First-principles data

Crystal, Symmetry, Functional, Volume of the MLFF-optimized structure without DFT optimization [Å3/atom], "E_f (MLIP energy and geometry, not DFT-relaxed) [eV per atom]", "Machine-learned force field energy above the hull of competing phases (MLFF-optimised geometry, not optimised by DFT) [meV atom⁻¹]", experimental value
orthorhombic lanthanum orthoferrite, Cmcm, "a learned potential, on a structure that the potential relaxed and DFT didn't", 15.07, -2.790, 85, "LaFeO3 (Pnma): volume 12.10 Å³/atom (50 K, diffraction), formation enthalpy -1351 kJ/mol (compiled experimental thermochemistry)"
tetragonal Mn2PbAs2, I4/mmm, "a learned potential, on a structure that the potential relaxed and DFT didn't", 21.06, -0.088, 195, -